* BeCdHgSe$_{3}$ (beryllium cadmium mercury selenide) (space group No. 156), on the lattice of BeCdHgS3: hybrid DFT (HSE06) calculated minimum vertical band gap 1.549 eV
* Ca$_{2}$ScBiO$_{6}$ (calcium scandium bismuth oxide) (space group No. 148): hybrid DFT (HSE06) calculated minimum vertical band gap 4.275 eV, hole effective mass (harmonic mean over directions) 1.211 m₀, arithmetic mean of the Voigt and Reuss shear moduli 73.96 GPa, Hill-averaged Young's modulus 187.4 GPa, elastic constant C$_{11}$ 272.3 GPa, elastic constant C$_{12}$ 115.3 GPa
* hexagonal Al$_{4}$SiC$_{4}$, -1.5% biaxial strain in the (0001) plane: GLLB-SC calculated minimum vertical band gap 3.010 eV; vs measured: unstrained Al4SiC4 (hexagonal wurtzite-type Al4SiC4, P63mc): smallest direct gap 3.2 eV (phase modulated spectroscopic ellipsometry)
* Li$_{4}$BrCl$_{3}$ (space group No. 38): hybrid DFT (HSE06) calculated minimum vertical band gap 6.508 eV
* kesterite-type SnZnCu$_{2}$Se$_{4}$, at 1.5 GPa: r²SCAN+rVV10 (remark: doubtful: the gap is so narrow that the bands may be crossed or inverted) calculated minimum vertical band gap 0.139 eV; vs measured: SnZnCu2Se4 (tetragonal, I-4) at ambient pressure: band gap 1.0 eV
* CdMg$_{7}$O$_{8}$ (cadmium magnesium oxide) (space group No. 156): BEEF-vdW calculated minimum vertical band gap 2.708 eV
* Cd$_{5}$Mg$_{3}$S$_{5}$Te$_{3}$ (space group No. 156): M06-2X calculated minimum vertical band gap 3.095 eV
* BaPtTe$_{6}$ (barium platinum telluride) (space group No. 2): hybrid DFT (HSE06) calculated minimum vertical band gap 1.098 eV
* Rb2LiTeH (space group P4/mmm): HSE12s calculated minimum vertical band gap 2.210 eV
* Sr2Sn (space group Fm-3m), at 4 GPa: r²SCANh calculated minimum vertical band gap 0.932 eV
* Zn$_{3}$BeS$_{3}$Se (space group No. 160): hybrid DFT (HSE06) calculated minimum vertical band gap 3.005 eV
* 2H-WTe$_{2}$, +2% uniaxial strain along [0001]: hybrid DFT (HSE06) calculated minimum vertical band gap 1.373 eV